First-principles data

With PET-MAD-S 1.6 (machine-learned potential), we obtain for monoclinic Cd4SSe2Te in #10 a bulk elastic modulus of 63 GPa.
Calculations on tetragonal TiNbVBi in #139 ((100) biaxial strain, ε = -1%) with r²SCAN yield a N(E) within ~0.2 eV of EF of 0.717 states/eV per atom, an E_strain of 3.053 meV atom⁻¹ and an average in-plane stress (σxx + σyy)/2 (tensile > 0) of -2.689 GPa.
Calculations on trigonal KBaBiI6 in #149 with PBEsol yield an average high-frequency dielectric constant of 4.002, a mean long-wavelength refractive index of 2.000 and a signed birefringence (nε − nω) of -0.064.
With PBEsol, we obtain for tetragonal VMo7 in #123 a lowest optical-branch frequency at the BZ center (negative for an imaginary mode) of 153.3 cm-1, a phonon-limited basal-plane resistivity at room temperature of 5.991 uOhm cm, a ρph(300 K) along c of 6.526 uOhm cm, an e-ph coupling constant of 0.330 and an electron MFP at room temperature of 13.04 nm.
Calculations on RbO2Cl in Cmcm (-1% biaxial strain in the (001) plane) with r²SCAN yield a cell parameter a of 6.286 Å, a b-axis lattice constant of 6.397 Å, a c-axis lattice parameter of 7.874 Å, a density ρ of 3.208 g/cm^3, a mean nearest-neighbor separation of 1.914 Å and a shortest center-to-vertex distance in the O coordination polyhedron of 1.573 Å.
With HSE06, we obtain for rhombohedral MgCd3S4 in #160 ((10-10) biaxial strain, ε = -4.5%) a lowest optical-branch frequency at the BZ center (negative for an imaginary mode) of 30.40 cm-1.
With SevenNet-l3i5 (machine-learned potential), we obtain for tetragonal Sr2Ir2GaGe in #99 (remark: doubtful: it relaxed to a cell whose proportions differ from the given one's by over 8%) a lowest optical-branch frequency at the BZ center (negative for an imaginary mode) of 75.96 cm-1.
With HSE06, we obtain for orthorhombic Ta2Al in #63 a N(E) within ~0.2 eV of EF of 0.483 states/eV per atom.
With r²SCAN, we obtain for rhombohedral Ba2FeGa in #160 a net magnetization of 0.00 Bohr magnetons per atom.
With PET-MAD-S 1.6 (machine-learned potential), we obtain for rhombohedral BeMg3TeS3 in #160 a bulk elastic modulus of 58 GPa.
With optB86b-vdW, we obtain for Sc4Sb3Se in Pm-3m a ΔHf of -1.15 eV atom⁻¹.
Calculations on LiAlGe in F-43m with PET-OMAD-S (machine-learned potential) yield a mean atomic volume of 17.6 Å³/atom. Experiment gives it a volume of 17.81 Å³/atom (293 K, diffraction).
Calculations on orthorhombic Ga2Al2PAs3 in #42 (+1.5% (001) biaxial strain, out-of-plane dimension fixed) with r²SCAN yield a calculated smallest valence-to-conduction band gap at the same k-point of 1.554 eV.
Calculations on tetragonal MgTiCuPt in #119 (using the MgTiIrPt cell parameters) with HISS yield a N(E) within ~0.2 eV of EF of 0.425 states/eV per atom and an average vF of 4.829 10⁵ m/s.
Calculations on orthorhombic potassium magnesium orthovanadate in #63 with Hartree-Fock yield a calculated bandgap of 13.85 eV.
With MACE-MPA-0 (machine-learned potential), we obtain for hexagonal IrCu3 in #187 a bulk elastic modulus of 169 GPa.
Calculations on Cu2HgSiSe2Te2 in Fmm2 with LDA (remark: doubtful: it includes the strain energy of another functional's geometry) yield a ΔHf of -0.08 eV atom⁻¹.
With BEEF-vdW, we obtain for cubic CsKRbIrH6 in #216 a ΔHf of -0.29 eV atom⁻¹.
Calculations on trigonal Be3CdZn2Te6 in #156 with LDA yield a mean atomic volume of 24.9 Å³/atom.
Calculations on rhombohedral W3VC2N2 in #166 with PBEsol yield a ΔHf of -0.18 eV atom⁻¹.
Calculations on monoclinic Ba4RhAsBrCl in #10 with PET-MAD-S 1.6 (machine-learned potential) yield a ΔHf of -1.60 eV atom⁻¹.
Calculations on rhombohedral Bi6WO12 in #148 (+4.5% shear deformation between [1-100] and [11-20]) with LDA yield a calculated smallest valence-to-conduction band gap at the same k-point of 2.527 eV.
With PBEsol+SOC, we obtain for monoclinic La2AlNiO6 in #12 a largest local magnetic moment (spin contribution) of 0.743 Bohr magnetons and a max. abs. orbital moment on a single atom of 0.087 Bohr magnetons.
With PBEsol, we obtain for MgYPdCu in F-43m a ΔHf of -0.47 eV atom⁻¹.